First-principles data

AM05 run on BaCaAg2As2 in P-3m1, +1.5% uniaxial strain along [11-20], other dimensions held (remark: doubtful: the gap is so narrow that the bands may be crossed or inverted) finished: calculated band-gap energy = 0.0 eV
TPSS run on SrCu2S2 in P-3m1 finished: calculated band-gap energy = 1.0 eV
GGA-PBEsol run on BaHfSe₃ in #38 finished: calculated band-gap energy = 0.2 eV
GGA-PBEsol run on LiNbO3-type MgTiO3 in R3c finished: calculated band-gap energy = 3.5 eV; vs experiment: MgTiO3 (R-3): band gap = 3.7 eV (298 K)
HSE06 hybrid DFT run on Co₄FePt in #191, +4.5% shear deformation between [0001] and [11-20] finished: calculated band-gap energy = 0.0 eV
GGA-PBEsol run on RbVBr6 in F-43m finished: calculated band-gap energy = 0.2 eV
PBEsol+SOC run on Al₂Co₃Cu in #156, under an applied pressure of 6 GPa (remark: doubtful) finished: calculated band-gap energy = 0.0 eV
GGA-PBEsol run on Zr2PtSiGe in I4/m finished: calculated band-gap energy = 0.0 eV
HSE06+D3(BJ) run on S₂SeTe₃Zr₃ in #146 (remark: doubtful) finished: calculated band-gap energy = 0.3 eV
AM05 run on PbRb₂Te₂ in #72, biaxial ε∥ = -0.75%, (001) plane finished: calculated band-gap energy = 1.5 eV
HSE06+D3 run on PtS₆SnZr in #156, biaxial ε∥ = -0.5%, (0001) plane finished: calculated band-gap energy = 1.4 eV
SOGGA run on VCo5Ga6 in Immm finished: calculated band-gap energy = 0.0 eV
v2-sregTM run on LaMnOTe₂ in #12 finished: calculated band-gap energy = 0.0 eV
r2SCAN+SOC run on HfMgPtZn in #111 finished: calculated band-gap energy = 0.0 eV
DD-RSH-CAM run on AgAlS₄Si in #82 finished: calculated band-gap energy = 4.6 eV
HSE06 hybrid DFT run on CdMg₃Se₈Zn₄ in #156 finished: calculated band-gap energy = 2.2 eV
GGA-PBEsol run on CsKI2O6 in Pm finished: calculated band-gap energy = 2.4 eV
r2SCAN+D3(BJ) run on C₆H₄FNO₂ in #1, under an applied pressure of 2 GPa finished: calculated band-gap energy = 3.2 eV
HSE12 run on Ni₂Sb₂Sr in #139 finished: calculated band-gap energy = 0.0 eV
HSE06 hybrid DFT run on Ca₅O₁₅Sb₃Ta in #156 finished: calculated band-gap energy = 3.2 eV
HSE12 run on BK₃Sb₂ in #15, at the lattice parameters of K₃BAs₂ finished: calculated band-gap energy = 1.7 eV
HSEsol run on BiO₄Ta in #13, at the lattice parameters of InTaO₄ finished: calculated band-gap energy = 3.5 eV; vs experiment: unstrained BiO4Ta (phase not stated): band gap = 2.6 eV
HSE06 hybrid DFT run on H4MnAs3NS6 in R3 finished: calculated band-gap energy = 3.0 eV; vs experiment: band gap = 2.08 eV (optical absorption edge)
GGA-PBEsol run on Ca₂S₄Si in #11 finished: calculated band-gap energy = 2.3 eV
HISS run on Ca₅Cd₄Pd in #123 finished: calculated band-gap energy = 0.0 eV
r2SCAN meta-GGA run on BiFeO₄ in #88, under an applied pressure of 1.5 GPa finished: calculated band-gap energy = 0.0 eV
HSE06 hybrid DFT run on Al₂CN₂Ti₅ in #166 finished: calculated band-gap energy = 0.0 eV
HSE06 hybrid DFT run on FeSbSe in #14, biaxial ε∥ = +2.4%, (001) plane finished: calculated band-gap energy = 1.2 eV
HSE12s+SOC run on GaLa₂Ru₂Si in #99, at the lattice parameters of La₂Ru₂SnSi finished: calculated band-gap energy = 0.0 eV
HSE06 hybrid DFT run on Ag₂MnSb₂Se₆ in #12 finished: calculated band-gap energy = 0.0 eV
v2-sregTM run on CoFeGaRu in #129 finished: calculated band-gap energy = 0.0 eV
HSE06 hybrid DFT run on Ag₂HfO₆Se in #146 finished: calculated band-gap energy = 2.0 eV